Simulation summary

## orthorhombic Pb2Si2Ge3C (Fmm2, orthorhombic)
optB88-vdW results
computed band gap: 0.00 eV

## Ge6As5P, ultrathin sheet
r²SCAN results
computed band gap: 1.74 eV

## alpha-LiGaO2 (R-3m, rhombohedral)
r2SCAN+D3(BJ) results
computed band gap: 5.21 eV
observed: LiGaO2 (Pna21): optical gap 5.6 eV (at an unstated temperature, on a sample made by ion exchange)

## ScInGaN3 (Cm)
GGA-PBE results
computed band gap: 1.07 eV

## CsKMnH6 (F-43m), (110) surface, 9.0 Å film
GGA-PBEsol results
computed band gap: 1.72 eV

## monoclinic Co3Al4 (C2/m, monoclinic), (001) surface plane, 13.5 Å slab
GGA-PBE results
computed band gap: 0.00 eV

## beta-LiAlO2
r2SCAN+rVV10 results
computed band gap: 5.76 eV

## orthorhombic Ta2CN (Imm2, orthorhombic), (100) surface plane, 4.5 Å slab
PW91 results
computed band gap: 0.00 eV

## CdZn2Te3 (I-4m2)
HSE06@PBE results
computed band gap: 1.87 eV

## half-Heusler HfPtGe, (110) surface plane, 10.8 Å slab
HSE results
computed band gap: 0.33 eV

## tetragonal ScGaAlN3 (I4mm, tetragonal)
GGA-PBEsol results
computed band gap: 0.70 eV

## B19 TiAu, (110) surface plane, 4.9 Å slab
r²SCAN results
computed band gap: 0.00 eV

## BN (F-43m), (110) surface, 8.9 Å film
HSE06@PBE results
computed band gap: 3.78 eV
observed: bulk BN (cubic, F-43m): band gap 6.4 eV

## monoclinic Al5PAs4 (Cm, monoclinic)
HSE06@PBE results
computed band gap: 2.10 eV

## vacancy-ordered double perovskite Cs2PtBr6, (110) surface plane, 15.0 Å slab
GGA-PBEsol results
computed band gap: 1.31 eV
observed: bulk Cs2PtBr6 (Fm-3m): optical gap 1.88 eV (powder)

## monoclinic InAlO3 (C2/m, monoclinic), (100) surface plane, 6.3 Å slab
WC results
computed band gap: 2.57 eV

## AlSb, (110) surface plane, 10.9 Å slab
GGA-PBEsol results
computed band gap: 0.44 eV
observed: bulk AlSb (F-43m): band gap 1.6 eV (300 K)

## monoclinic KLiTaNbO6 (C2, monoclinic)
HSE results
computed band gap: 5.39 eV

## chalcopyrite CdSnAs2 (I-42d)
HSE06+D3(BJ) results
computed band gap: 0.24 eV
observed: band gap 0.26 eV

## tetragonal TiS2 (I-42d, tetragonal)
GGA-PBEsol results
remark: doubtful: the cells may differ in a second way, such as a distortion that only some of them made, so their differences needn't come from the stated change
computed band gap: 1.35 eV
observed: TiS2 (CdI2 type, P-3m1): band gap 0.3 eV (single crystal)

## orthorhombic CaSn (Cmcm, orthorhombic)
GGA-PBEsol results
computed band gap: 0.00 eV

## rhombohedral Ag (R-3m, rhombohedral), (0001) surface plane, 21.3 Å slab
vdW-DF-cx results
computed band gap: 0.00 eV
observed: bulk Ag (Fm-3m): band gap 0 eV (a metal, no gap)

## tetragonal Fe2Co2PtNi (P4/mmm, tetragonal), (110) surface plane, 8.2 Å slab
GGA-PBEsol results
computed band gap: 0.00 eV

## trigonal CSi3 (P3m1, trigonal), (11-20) surface plane, 8.4 Å slab
GGA-PBE results
remark: doubtful: the gap is so narrow that the bands may be crossed or inverted
computed band gap: 0.09 eV

## triclinic HgMg2ZnS2Te2 (P1, triclinic)
HSEsol results
computed band gap: 0.99 eV

## trigonal Gd8O8SeS3 (P-3m1, trigonal)
GGA-PBE results
computed band gap: 1.86 eV

## MgZn4O5 (I-4)
mBJ results
computed band gap: 3.01 eV
observed: Zn0.8Mg0.2O (alloy, wurtzite, P63mc): optical gap 3.75 eV (film, 300 K, nominal composition, Mg fraction 0.1725 by EDX, Tauc plot of absorption)

## rhombohedral RbO3Br (R3m, rhombohedral)
GGA-PBEsol results
computed band gap: 3.81 eV

## orthorhombic CaH2, (010) surface plane, 3.6 Å slab
GGA-PBEsol results
computed band gap: 3.43 eV

## orthorhombic ZrVP (Pnma, orthorhombic), (100) surface plane, 9.8 Å slab
revPBE results
computed band gap: 0.00 eV

## monoclinic ZrO2 (P21/c), (010) surface, 10.5 Å film
HSE06@PBE results
computed band gap: 3.52 eV
observed: bulk ZrO2 (P21/c): band gap 5.3 eV

## GeBi2Te4 (R-3m), sheet, 2 layers
r2SCAN+rVV10 results
computed band gap: 0.83 eV
observed: bulk GeBi2Te4 (R-3m): band gap 0.2 eV (0 K)